formula, space group, case, method, remark, result, measured
ferroelectric orthorhombic zirconium(IV) oxide, -, "(110)-oriented surface, 10.9 Å thick", HSE06 hybrid DFT, -, nearest-neighbor distance averaged over all atoms 2.043 angstrom; z_max − z_min of the slab's atomic positions 9.431 angstrom; smallest interatomic separation 1.949 angstrom, -
trigonal ordered Sn0.5Si1.5GeC, "P3m1, #156", -, r2SCAN meta-GGA, -, density of states N(E) averaged over approximately EF ± 0.4 eV 0.099 states/eV per atom, -
Zr4Ag3, I4/mmm, "(100) surface, 8.4 Å film", DFT-LDA, doubtful: it includes the strain energy of another functional's geometry, surface energy γ 1.98 J/m², -
monoclinic Ba2In2Bi2P, "C2/m, #12", "silicon replacing bismuth, site fraction 1/8", PET-OMat-S (machine-learned potential), -, substitutional energy 1.11 eV, -
tetragonal RuPt5Pd4, "P4/mmm, #123", -, r2SCAN meta-GGA, -, density of states N(E) averaged over approximately EF ± 0.2 eV 1.505 states/eV per atom, -
orthorhombic K2SiP2, "Ibam, #72", -, r2SCAN meta-GGA, -, unit-cell edge length a 6.869 angstrom; cell parameter along the b axis 12.98 angstrom; cell parameter along the c axis 6.095 angstrom, "a = 6.867 Å (quoted from Eisenmann and Somer, on the paper's own axes)"
triclinic ordered Pd5Se0.5S0.5, "P-1, #2", -, HSE06 hybrid DFT, -, computed Eg 0.00 eV, -
trigonal GaSF, "P3m1, #156", "2D slab, 2 layers thick", r2SCAN+D3(BJ), doubtful, VBM depth below vacuum 4.09 eV, -
trigonal ordered InTe0.5Se0.5, "P-3m1, #164", "2D slab, 2 layers thick", r2SCAN+rVV10, -, average electron effective mass 0.16 m₀, -
rhombohedral Be3CdZn3S7, "R3m, #160", "neutral sulfur-site vacancy (site 6 of 7), supercell of 42 atoms", HSE06 hybrid DFT, -, computed widest band gap in the vicinity of the Fermi level 2.987 eV; computed occupied-unoccupied gap 2.987 eV, -
monoclinic Mg6InGa5, "C2/m, #12", "neutral interstitial gallium, 24-atom cell, μi = μi(pure element)", PET-OMat-S (machine-learned potential), -, formation energy 0.80 eV, -
cubic CdO2, Pa-3, -, MACE-MPA-0 (machine-learned potential), -, K0 109 GPa, -